Computed values

Li2ZnGe3 (Pna21), compare: mixture | RPBE | V0 (RPBE): 18.13 Å^3/atom | RPBE formation energy: -0.183 eV per atom
rhombohedral RuCu4Al7 (R-3m, No. 166), compare: mixture | RPBE | V0 (RPBE): 15.10 Å^3/atom | RPBE formation energy: -0.278 eV per atom
cubic Ca3GaN (Pm-3m, No. 221), compare: mixture | RPBE | V0 (RPBE): 24.11 Å^3/atom | RPBE formation energy: -0.515 eV per atom
cubic LaPt3 (Pm-3m, No. 221), compare: elements | RPBE | V0 (RPBE): 19.44 Å^3/atom | RPBE formation energy: -0.824 eV per atom; vs lab value: volume 16.91 Å³/atom (diffraction)
tetragonal Lu2Ge2O7 (P4_12_12, No. 92), compare: structure | RPBE | V0 (RPBE): 13.37 Å^3/atom | RPBE formation energy: -2.385 eV per atom; vs lab value: volume 12.43 Å³/atom (diffraction)
breithauptite (NiSb), compare: elements | RPBE | V0 (RPBE): 18.11 Å^3/atom | RPBE formation energy: -0.234 eV per atom; vs lab value: volume 17.22 Å³/atom (diffraction), formation enthalpy -20 kcal/mol (298 K)